MACE-MPA-0 (machine-learned potential) run on Hg3S2Se (Cm) finished: lowest zone-center optical phonon frequency (negative if imaginary) = 20.13 cm⁻¹
DFT (LDA) run on Sr2SBr2 (Ibam) (remark: doubtful: it relaxed to a cell whose proportions differ from the given one's by over 8%) finished: volume per atom = 31 A^3/atom
DFT-PBE run on NiFe (R-3m) finished: density of states within about 0.2 eV of the Fermi energy = 0.909 states/eV per atom, average v_F = 3.423 10⁵ m/s, electron spin polarization in an energy window around E_F = -61.29 %, maximum local spin moment = 2.556 Bohr magnetons, E − E(C2/m) = 34.56 meV/atom [lab value: NiFe (alloy, Fm-3m): ordered moment 2.6 μB (for Fe, neutron diffuse scattering)]
DFT-PBEsol run on WMoO6 (Cmm2), ε = +1.5% along [010], all other strain components zero finished: computed min. direct gap = 1.164 eV